Formula; Space group; Case; experiment; Theory; Remark; Calculated band gap [eV]
Ca₂Al₃Se₆; #12; -; -; HSE; -; 0.00
AgCu₃; #74; -; -; HSE; -; 0.00
La2AlSi; P21/m; (100) surface, 17.5 Å film; -; HSE; -; 0.00
Ti₂NAs; #160; (112̄0)-oriented surface, 4.7 Å thin film; -; GGA-PBEsol; -; 0.00
EuCuOSe; P4/nmm; -; -; BEEF-vdW; -; 0.00
In₃GaTeSeS₂; #6; -; -; r²SCAN; doubtful: it relaxed to a cell whose proportions differ from the given one's by over 8%; 1.85
VTe₂; #160; free-standing 2D crystal, 3 layers thick; -; r2SCAN+D3(BJ); doubtful: the gap is so narrow that the bands may be crossed or inverted; 0.11
2H-MoSSe; P63mc; sheet, 2 layers; MoSSe (P3m1): optical gap 1.68 eV (film, 1 layer, photoluminescence); LDA; -; 0.77
Fe₂AgAl₃; #123; -; -; r²SCAN; -; 0.00
half-Heusler TiNiSi; -; -; -; GW (G0W0@PBEsol); -; 1.07
ScBiS2; C2/c; -; -; r2SCAN-L; -; 0.00
MgBe2Hg9S6Te6; Cm; -; -; HSE12+SOC; doubtful: the k-mesh, or the interpolation on it, may be too coarse; 0.37
Mg3WN3; Cmcm; (001) surface, 11.1 Å film; -; HSE; -; 0.00
AgGeSiP₃; #1; -; -; HISS; doubtful; 0.64
HfCu₂; #191; (112̄0)-oriented surface, 8.4 Å thin film; -; HSE; -; 0.00
VMnGa; #107; -; -; HSE; -; 0.00
CsInBr₃; #225; (110)-oriented surface, 8.0 Å thin film; -; HISS; -; 2.95
Mg₃RhCu₂In₃; #189; (101̄0)-oriented surface, 13.1 Å thin film; -; HISS; -; 0.00
BaSrCdPBi; #36; (110)-oriented surface, 13.3 Å thin film; -; HISS; -; 1.09
CsYCdBr₆; #149; -; -; vdW-DF-cx; -; 3.27
Sn₄TeSe₃; #221; -; -; HISS; -; 0.00
Ba₂SrSeO₆; #225; (110)-oriented surface, 8.8 Å thin film; -; HSE; -; 2.99
MgZn₃O₄; -; (100) thin film, thickness ≈ 11 Å, Cd substituted for the outermost Zn; -; HSE; -; 1.58
CaIn₂S₄; #97; -; CaIn2S4 (Fd-3m): optical gap 2.03 eV (powder, direct, hydrothermal microspheres, UV-Vis DRS Tauc plot); DD-RSH-CAM; -; 3.43